* MoSTe in R3m, no. 160: DFT-LDA (remark: doubtful: the gap is so narrow that the bands may be inverted) average electron effective mass 0.58 m₀
* B2 RuAl in Pm-3m, no. 221, [001] axis strained uniaxially by +1.2%: SevenNet-l3i5 (machine-learned potential) (remark: without LO-TO splitting) top zone-centre optical mode 237 cm⁻¹
* NbSe2, sheet, -2.4% biaxial strain in its plane: SevenNet-0 (machine-learned potential) lowest zone-centre optic mode frequency (negative when imaginary) 106.7 cm⁻¹
* SnO2 in P6222: HSE03 theoretical smallest valence-to-conduction band gap at the same k-point 3.485 eV [measured: SnO2 (rutile, P42/mnm): band gap 3.7 eV]
* Sn2C in Imma, no. 74: PET-MAD-S 1.6 (machine-learned potential) mean atomic volume 21 Å3/atom
* Fe2Pt3Ni3 in P4mm, no. 99: GGA-PBEsol net spin moment 1.2 Bohr magnetons per atom
* SiO2 in P3221, no. 154, P = 9 GPa: rigid-ion Morse (force field) mean atomic volume 11 Å3/atom [measured: SiO2 (P3221) at ambient pressure: volume 12.55 Å³/atom (diffraction)]
* BiPSeTe2 in R3m: PBE+D3(BJ) bulk modulus K 43 GPa
* CaMgHfGe2 in Cmmm, no. 65: GGA-PBE mean atomic volume 21 Å3/atom
* SiGe2C in P-4m2, no. 115, [100] axis strained uniaxially by +1%: GGA-PBEsol average DOS within approximately ±0.2 eV of the Fermi level 0.072 states/eV per atom, strain energy 0.821 meV per atom, uniaxial stress (tension positive) 1.702 GPa
* In4SSe3Te2, ultrathin sheet: GGA-PBE ⟨d_NN⟩ 2.762 Å, out-of-plane distance between the outermost atoms 6.836 Å, a 4.012 Å, cell parameter along the b axis 7.111 Å, ⟨d_NN⟩ (In site, 6-fold coordination) 2.867 Å
* ZrTaTi2Si4 in Pmmm, no. 47, -1.2% equibiaxial strain in (100): GGA-PBEsol average DOS within approximately ±0.2 eV of the Fermi level 0.529 states/eV per atom, strain energy 3.325 meV per atom, mean in-plane stress (negative in compression) -2.599 GPa
* Sn2SSe3 in P3m1, no. 156, (0001) in-plane biaxial strain of -2.25%, no out-of-plane cell relaxation: HSE06@PBE theoretical smallest valence-to-conduction band gap at the same k-point 1.479 eV
* Mg2CdZn2Te5 in Imm2, +1.5% biaxial strain in the (010) plane: r²SCAN distance from tellurium to the furthest atom in its first coordination sphere 2.844 Å, strain component in the direction normal to (010) -1.139 %
* EuTiO2S in P4/mmm, no. 123: MACE-MPA-0 (machine-learned potential) arithmetic mean of the Voigt and Reuss shear moduli 71.30 GPa, Young's modulus E in the Hill approximation 182.1 GPa, single-crystal elastic constant C11 276.1 GPa, single-crystal elastic constant C12 135.6 GPa, single-crystal elastic constant C13 54.02 GPa, single-crystal elastic constant C33 215.4 GPa
* Sn2Si3C4Ge in R3m, +0.5% biaxial strain in the (0001) plane: DFT-LDA mean atomic volume 14 Å3/atom
* CrVO4-type FePO4: GGA-PBE largest local spin magnetic moment μ_spin 3.995 μ_B [measured: FePO4 (Pnma): ordered moment 4.15 μB (for Fe, at 2 K, by neutron diffraction, on a powder)]
* LaTaO4 in P-4m2: GGA-PBE lowest zone-centre optic mode frequency (negative when imaginary) -217.1 cm⁻¹
* CuInW2O8 in C2/c, -1% biaxial strain in the (001) plane: AM05 theoretical band gap E_g 0.7 eV
* Ga4Al3P7 in R3m, -1% biaxial strain in the (0001) plane: GGA-PBE a 3.854 Å, unit cell dimension c 67.06 Å, crystal density 3.330 g/cm³, ⟨d_NN⟩ 2.368 Å, shortest bond length from Ga to its first coordination sphere 2.368 Å, distance from gallium to the furthest atom in its first coordination sphere 2.388 Å
* body-centered cubic Ni: SevenNet-l3i5 (machine-learned potential) mean atomic volume 11 Å3/atom [measured: Ni (Fm-3m): volume 10.94 Å³/atom (diffraction)]
* HfVCN in P3m1: SevenNet-l3i5 (machine-learned potential) bulk modulus K 291 GPa
* Pb2SSe in R-3m, no. 166: GGA-PBE theoretical smallest valence-to-conduction band gap at the same k-point 0.580 eV [measured: PbS0.5Se0.5 (alloy, Fm-3m): band gap 0.33 eV (300 K)]
* InGaAl2N4 in P-4m2: PW91 average electron effective mass 0.20 m₀
* AgBeSb in P63mc, no. 186: PET-MAD-S 1.6 (machine-learned potential) formation enthalpy 0.2 eV/atom
* W2Mo2S3Se5 in P3m1, no. 156: PBE+D3(BJ) theoretical band gap E_g 0.5 eV
* LiInHf2O6 in Pmm2, at 3 GPa: GGA-PBEsol (remark: doubtful) reciprocal of the direction-averaged inverse hole effective mass 2.696 m₀
* Ga3PAsSb in P3m1, no. 156: PET-OMAD-S (machine-learned potential) formation enthalpy -0.2 eV/atom
* body-centered cubic Nb: PW91 average DOS within approximately ±0.2 eV of the Fermi level 1.504 states/eV per atom, average Fermi velocity 5.663 10⁵ m/s, direction-averaged Drude plasma frequency 9.411 eV, directionally averaged resistivity–mean free path product 3.835 10⁻¹⁶ Ω m² [measured: plasma energy 7.91 eV (from infrared Drude fit, optical), product of resistivity and mean free path 3.72 10⁻¹⁶ Ω m² (the material constant of Mayadas et al.)]
* WSeTe, ultrathin sheet, +0.75% uniaxial strain along the shortest lattice vector: HSE06@PBE (remark: doubtful) E_vac − E_VBM 5.4 eV
* fluorite-type NiSi2, [001]–[110] shear strain: +5.4%: r²SCAN average DOS within approximately ±0.2 eV of the Fermi level 0.283 states/eV per atom, average Fermi velocity 6.362 10⁵ m/s, strain energy 11.52 meV per atom, shearing stress 4.967 GPa
* Mg3Zn2O5 in I4/mmm, no. 139, P = 10 GPa: DFT-LDA mean atomic volume 9 Å3/atom